Simulation summary

According to RS-DDH, chalcopyrite CuGaTe₂ (+0.75% uniaxial strain along [001]) has a calculated electronic band gap of 1.03 eV. As measured, unstrained CuGaTe2 (chalcopyrite, I-42d) has a band gap of 1.23 eV.
According to DFT-HSE06, CuBS2 [I-42d] has a calculated electronic band gap of 2.83 eV. As measured, it has an optical gap of 3.61 eV (at an unstated temperature, by diffuse reflectance, on a powder).
At the DFT-HSE06 level, monoclinic In₃AlAs₃Sb [Pm] shows a calculated electronic band gap of 0.32 eV.
At the DFT-PBEsol level, orthorhombic AuAlSeTe [I2₁2₁2₁] (remark: doubtful: the gap is so narrow that the bands may be crossed or inverted) shows a calculated electronic band gap of 0.07 eV.